Simulation summary

According to GGA-PBE, a Ga_Pb center in PbS2Ta (P63/mmc, No. 194) (12.5% Ga doping) (remark: doubtful) has a density of states within about 0.4 eV of the Fermi level of 0.348 states/eV per atom.
According to r²SCAN, an As_Sn center in Ge7Sn (Cm, No. 8) (1 of 4 replaced) (remark: doubtful: it includes the strain energy of another functional's geometry) has a substitution energy of 0.13 eV.
According to GGA-PBE, rutile molybdenum dioxide (P42/mnm, No. 136) has a lattice constant a of 4.670 Å and a lattice constant c of 3.201 Å. Experiment gives it a = 4.847, c = 2.814 Å (diffraction).
At the GGA-PBE level, the (110) surface of half-Heusler TiCoSb (F-43m) (10.4 Å film) shows an ionization energy of 4.30 eV.
According to r²SCAN, a Te_As center in Al3AsInPSb2 (Pmm2, No. 25) (1 of 4 replaced) has a lattice constant a of 4.303 Å, a lattice constant b of 8.459 Å, a lattice constant c of 5.982 Å, a mean distance from the doped site to its 4 nearest neighbours of 2.787 Å and a change in volume per atom of 2.115 %.
At the HSEsol level, Ba2O6ScTa (P4/mmm, No. 123) shows a calculated widest gap near the Fermi level of 2.296 eV and a calculated gap between filled and empty levels of 2.296 eV. Experiment gives Ba2O6ScTa (Fm-3m) a band gap of 4.66 eV (powder, diffuse reflectance).
At the GGA-PBE level, InGa2AlSb2As2 (Cm) shows a density of 4.951 g/cm³, a mean distance to the nearest neighbour of 2.566 Å, a lattice constant a of 14.29 Å, a lattice constant b of 4.314 Å, a lattice constant c of 7.451 Å and a β of the conventional cell of 99.88 °.
According to LDA, MnZn (Pm-3m, No. 221) (remark: not the ground state) has a net magnetic moment of 1.33 μB/atom.
According to PBE+D3(BJ), HfTiBr8 (P2) has a volume of 30.8 Å³/atom.
At the MACE-MPA-0 (machine-learned potential) level, InAlCO (P3m1) shows a shear modulus (Hill average) of 46.68 GPa, a Young's modulus (Hill average) of 124.3 GPa, an elastic constant C11 of 195.2 GPa, an elastic constant C12 of 82.28 GPa, an elastic constant C13 of 87.55 GPa and an elastic constant C33 of 199.4 GPa.
According to r²SCAN, a (110) slab of chalcopyrite silver thiogallate (10.0 Å thick film) has an ionization energy of 6.21 eV.
According to r²SCAN+rVV10, N substituting for O (3-fold site) in gamma-HMnO2 (P21/c) (1 in 16) (remark: doubtful: it includes the strain energy of another functional's geometry) has a substitution energy of 3.17 eV.
According to WC, a neutral O interstitial in TaNbC2 (R-3m) (28-atom cell, from the pure elements) (remark: doubtful: it includes the strain energy of another functional's geometry) has a formation energy of 1.42 eV.
According to PET-OMAD-S (machine-learned potential), a (11-20) slab of HfIn2MgO6 (P-3m1, No. 164) (3.5 Å thick film) has a surface energy of 0.63 J/m2.
According to GGA-PBEsol, a (110) slab of Ga2NiPt (P4/mmm, No. 123) (4.2 Å thick film) has a mean distance to the nearest neighbour of 2.525 Å, a distance between the film's outermost nuclei of 2.319 Å and a shortest distance between two atoms of 2.496 Å.
According to SevenNet-0 (machine-learned potential), yttrium niobate (YNbO4) (P21, No. 4) has a volume of 12.5 Å³/atom. In the lab, YNbO4 (C2/c) shows a volume of 12.22 Å³/atom (diffraction).
According to MACE-MPA-0 (machine-learned potential), the (010) surface of Mo2C (Pbcn) (9.1 Å film) has a surface energy of 2.95 J/m2.
At the LDA level, a sheet of ScGaS3 (P3m1) (1 layer) (remark: doubtful) shows an ionization energy of 7.14 eV.
At the GGA-PBE level, a (100) slab of AsKMg (P4/nmm, No. 129) (6.9 Å thick film) shows a mean distance to the nearest neighbour of 2.915 Å, a distance between the film's outermost nuclei of 4.774 Å and a shortest distance between two atoms of 2.569 Å.
At the r²SCAN level, a Si_Ge^0 center (site 2 of 4) in GePt2Si (Pm, No. 6) (32-atom cell, chemical potentials of the pure elements) shows a formation energy of -0.33 eV.
According to GGA-PBE, a V_Ge^0 center in GeSi7 (R3, No. 146) (32-atom supercell, Si-rich conditions) (remark: doubtful: it includes the strain energy of another functional's geometry) has a formation energy of 2.72 eV.
At the PBE+D3(BJ) level, MoSSe3W (P3m1, No. 156) shows a lattice constant a of 3.247 Å and a lattice constant c of 12.58 Å.
According to PET-MAD-S 1.6 (machine-learned potential), HfN2Sc (P4/mmm, No. 123) has a volume of 11.4 Å³/atom.
At the GGA-PBEsol level, Ca2MnO6Ti (P4/mmm, No. 123) (remark: doubtful: the gap is so narrow that the bands may be crossed or inverted) shows a calculated band gap of 0.12 eV.